DFT results

Crystal	Space group	System	Theory	Calculated electronic band gap [eV]	experiment
Mg$_{3}$Cd$_{3}$Se$_{5}$Te	P3m1	-	HSE06	1.4	-
ecandrewsite (zinc metatitanate)	-	-	PBEsol	3.0	band gap = 3.1 eV
In$_{2}$BPAs$_{2}$	Pm	-	HSE06	0.0	-
K$_{5}$AgO$_{2}$Se	P4/mmm	[001] axis strained by +2%, remaining dimensions unchanged	PBEsol+D3	1.5	-
tantalum palladium sulfide Ta$_{2}$PdS$_{6}$	C2/m	(100) biaxial strain, ε = +3%	HSE06+D3(BJ)	0.5	Ta2PdS6 (C2/m): band gap = 0.82 eV (nanostructure, 3 layers)
Tl$_{2}$SnF$_{2}$Cl$_{4}$	C2/m	biaxially strained by +2% in the (001) plane, cell otherwise fixed	r2SCAN+rVV10	3.5	-
LaCmBr$_{3}$Cl$_{3}$	P-6	[11-20] axis strained by +3%, remaining dimensions unchanged	r²SCAN	3.8	-
Ti$_{3}$Ni$_{2}$Si$_{3}$Ge	Cm	-	HSE06	0.0	-
ordered W$_{0.25}$Mo$_{0.75}$	P2/m	-	SCAN	0.0	-
SnGe3Si10	R3m	-2% biaxial strain in the (0001) plane	r²SCAN	0.0	-
cobalt copper arsenide CoCuAs	P4/nmm	-	HSE06	0.0	-
Ni-Pd-Au-Sn compound Ni$_{2}$PdAuSn$_{2}$	P4/nmm	-	HSE06	0.0	-
wolframite-type indium orthotantalate	-	(001) biaxial strain, ε = -1%	TASK	5.0	-
Cu$_{2}$CdSiSSe$_{3}$	Cm	-	PBEsol	0.5	-
potassium thallium indium chloride K$_{4}$TlInCl$_{6}$	C2/m	(010) biaxial strain, ε = +1%	CAM-B3LYP	7.0	-
FeNi2Te4	C2/m	-	PBEsol	0.0	-